Computed values

HSE06 predicts that gallium oxide in R3m (-0.5% biaxial strain in the (0001) plane) has a computed band gap of 3.81 eV. In the lab, unstrained Ga2O3 (β, C2/m) shows a band gap of 5.0 eV. r²SCAN+rVV10 gives Pt2SnS2Se4 in C2 a hole mass (harmonic mean over directions) of 0.714 m_e. PBEsol predicts that α-AlF3 in R-3c has a volume of 11.0 Å³ per atom. In the lab, AlF3 (R-3c) shows a volume of 10.90 Å³/atom (diffraction). PBEsol predicts that SrYNO in P4/mmm (on the lattice of CaYNO) has a density of states within about 0.2 eV of the Fermi level of 0.009 states/eV per atom. BEEF-vdW predicts that calcium sulfide in P63/mmc (+0.5% uniaxial strain along [11-20]) has a volume of 24.1 Å³ per atom. In experiments on unstrained CaS (Fm-3m), the volume is 23.03 Å³/atom (diffraction). HSE06 predicts that Ni2LaSrN2 in P-4m2 has a magnetic moment of 0.17 μB per atom. PET-MAD-S 1.6 (machine-learned potential) gives L12 Pt3Pb in Pm-3m a formation energy of -0.13 eV per atom. LDA predicts that RhNaSe2 in R-3m (on the lattice of NaRhS2) (remark: without LO-TO splitting) has a highest zone-center phonon of 288 cm⁻¹. PET-MAD-S 1.6 (machine-learned potential) predicts that Ga3In3Sb2As4 in Cm has a transverse speed of sound in a polycrystal of 2.281 km/s and an elastic Debye temperature of 250.4 K. PBEsol predicts that Hf7Ir in I4/mmm has an elastic constant C33 of 162.4 GPa, an elastic constant C44 of 54.44 GPa, a Poisson's ratio (Hill average) of 0.338, a longitudinal speed of sound in a polycrystal of 3.562 km/s, a transverse speed of sound in a polycrystal of 1.763 km/s and an elastic Debye temperature of 217.2 K. r²SCAN predicts that Y2AlN3 in Immm has a mean electronic relative permittivity of 7.705 and a long-wavelength refractive index (mean over directions) of 2.776. PBEsol predicts that CuAgAu in I4mm has a resistivity times mean free path, ρλ (mean over directions) of 8.569 10⁻¹⁶ Ω m², a resistivity times mean free path, ρλ (in the basal plane) of 8.235 10⁻¹⁶ Ω m², a resistivity times mean free path, ρλ (along c) of 9.326 10⁻¹⁶ Ω m², a Poisson's ratio (Hill average) of 0.394, a longitudinal speed of sound in a polycrystal of 3.795 km/s and a transverse speed of sound in a polycrystal of 1.587 km/s. PBEsol+DMFT predicts that RhNaCs2F6 in Fm-3m has a computed band gap of 3.52 eV. HISS gives MoWV2Si4 in Pmm2 (remark: doubtful: it relaxed to a cell whose proportions differ from the given one's by over 8%) a computed band gap of 0.00 eV. r²SCAN+D3(BJ) gives BiSb3Se6 in Pm (remark: without LO-TO splitting) a highest zone-center phonon of 205 cm⁻¹. r²SCAN predicts that InGeSn4Te6 in C2/m has a mean distance from In to its 6 nearest neighbours of 3.138 Å and a mean distance from Ge to its 6 nearest neighbours of 3.046 Å.